Calculated properties

1. MnWI5 (C2/m): r²SCAN+U+rVV10 crystal density 5.44 g cm⁻³, signed distance to the hull of all other phases (positive above) 55 meV per atom
2. Na2Li2CaP2 (R-3m): DFT-r2SCAN theoretical energy gap 1.64 eV
3. NaLi2Tl3F12 (P3): DFT-r2SCAN net spin moment 0.00 Bohr magnetons per atom
4. LiTaSe3 (Pnma), spin-unpolarized: r²SCAN+rVV10 theoretical energy gap 0.30 eV
5. orthorhombic KDA: r²SCAN+rVV10 theoretical energy gap 4.83 eV
6. BeAl2S4 (I-42m): r²SCAN+rVV10 net spin moment 0.00 Bohr magnetons per atom
7. NaTl2Fe3O6 (P1): DFT-HSE06 theoretical energy gap 3.25 eV
8. Li6AlMoO7F (F-43m): DFT-r2SCAN crystal density 3.97 g cm⁻³, signed distance to the hull of all other phases (positive above) 225 meV per atom, cohesive energy per atom 4.81 eV atom⁻¹
9. K2PtSb2 (Cmcm): DFT-HSE06 theoretical energy gap 0.00 eV
10. MgZrI4 (P3m1): r²SCAN+rVV10 volume 32.3 A^3/atom
11. FeTi2VO7 (Cc): r²SCAN+U enthalpy of formation -2.59 eV atom⁻¹
12. KCuCoS2 (Cccm): DFT-PBE volume 19.3 A^3/atom
13. CaMg2Cu3As3 (Amm2): DFT-HSE06 volume 17.2 A^3/atom
14. thallium lead iodide (Cmcm): DFT-PBE net spin moment 0.00 Bohr magnetons per atom
15. NaLiMn2N2 (P4mm): r²SCAN+rVV10 enthalpy of formation -0.37 eV atom⁻¹
16. Mn(OH)F (Pmn2_1): r²SCAN+U crystal density 3.71 g cm⁻³, signed distance to the hull of all other phases (positive above) -17 meV per atom
17. Mn3Co3B2C (P-6): DFT-r2SCAN maximum atomic magnetic moment μ_max 3.07 μ_B, saturation magnetization 1.77 T, Fermi-level spin polarization magnitude 59 %, lowest energy among non-FM spin configurations, referenced to FM 99 meV per magnetic atom
18. HfMnSb2 (P-3m1): DFT-r2SCAN maximum atomic magnetic moment μ_max 4.07 μ_B, saturation magnetization 0.53 T, Fermi-level spin polarization magnitude 10 %, lowest energy among non-FM spin configurations, referenced to FM 17 meV per magnetic atom
19. NiNb3S6 (P6322): DFT-PBE volume 17.4 A^3/atom [observed: volume 17.12 Å³/atom (diffraction)]
20. calcium chromite (P2/c): r²SCAN+U crystal density 4.22 g cm⁻³ [observed: CaCr2O4 (phase not stated): density 4.8 g/cm³ (pycnometry)]
21. Sb2SiO5 (Cmc2_1): r²SCAN+D4 net spin moment 0.00 Bohr magnetons per atom
22. calcium metatantalate (P4/mmm): DFT-r2SCAN volume 13.4 A^3/atom [observed: CaTa2O6 (Pnma): volume 12.41 Å³/atom (diffraction)]
23. CsNaV2O6 (I4/m): DFT-r2SCAN crystal density 3.12 g cm⁻³, signed distance to the hull of all other phases (positive above) 44 meV per atom, cohesive energy per atom 5.30 eV atom⁻¹
24. CrVO4-type aluminium phosphate: DFT-HSE06 theoretical lowest direct bandgap 7.37 eV